Computed values

At the rev-vdW-DF2 level, SnP in R3m shows a V/N of 26.5 Å³/atom.
According to DFT-HSE06, YTiPO in P4/nmm has a calculated band-gap energy of 0.00 eV.
According to DFT-PBEsol, Na2CdGeSe3S in Cm has a CBM effective mass of 0.41 m_e.
At the DFT-PBEsol level, Pd2Al in I4/mmm shows a V/N of 14.1 Å³/atom.
At the PET-OMat-S (machine-learned potential) level, rhombohedral LaGaO3 in R-3c (+2.4% [1-100] uniaxial strain) shows a ΔE vs. the undeformed cell of 4.178 meV per atom and a uniaxial tensile stress (negative in compression) of 4.504 GPa.
At the DFT-HSE06 level, Mg4GeSe2S3 in Cm shows a hole effective mass (harmonic mean over directions) of 0.177 m_e, a highest Gamma-point phonon wavenumber of the calculated cell of 284.8 cm⁻¹ and a mixing energy relative to Mg4GeS5 and Mg4GeSe5 in the I4 structure of 9.358 meV per atom.
According to DFT-HSE06, TlNaTeBr4Cl2 in C2 (at the lattice parameters of KNaTeBr4Cl2) (remark: without LO-TO splitting) has a highest Γ-point phonon frequency of 250 cm⁻¹.
According to DFT-r2SCAN, Cd3Pt4Ag in I4/mmm has a ΔH_f of -0.31 eV/atom.
At the HSE12s level, YTi3 in Cmcm shows an average DOS within approximately ±0.2 eV of the Fermi level of 0.723 states/eV per atom.
At the DFT-PBEsol level, L12 ZrRh3 in Pm-3m shows a V/N of 14.9 Å³/atom. Experiment gives ZrRh3 (Pm-3m) a volume of 15.06 Å³/atom (diffraction).
According to DFT-r2SCAN, PdSnSb in F-43m (on the lattice of NiSnSb) has a mean NN distance of 2.732 Å and an average nearest-neighbor distance at the 8-coordinate Pd site of 2.732 Å.
According to SCAN, HfTi2S3 in P-62c (remark: doubtful: it includes the strain energy of another functional's geometry) has a mixing energy relative to TiS and HfS in the P-6m2 structure of 9.645 meV per atom.
According to DFT-r2SCAN, In3B2P4Sb in R3m has a lowest optical phonon frequency at Γ (imaginary shown as negative) of 14.38 cm⁻¹.
At the r²SCAN+D3(BJ) level, Ba3Sc4O9 in R-3 (remark: doubtful: it includes the strain energy of another functional's geometry) shows a ΔH_f of -3.59 eV/atom.
At the DFT-PBEsol level, ScGaAl2N4 in Cmmm (at 16 gigapascals) (remark: without LO-TO splitting) shows a highest Γ-point phonon frequency of 792 cm⁻¹.
At the BEEF-vdW level, Sb4GaPAs4 in R3m (remark: doubtful: it relaxed to a cell whose proportions differ from the given one's by over 8%) shows a V/N of 34.6 Å³/atom.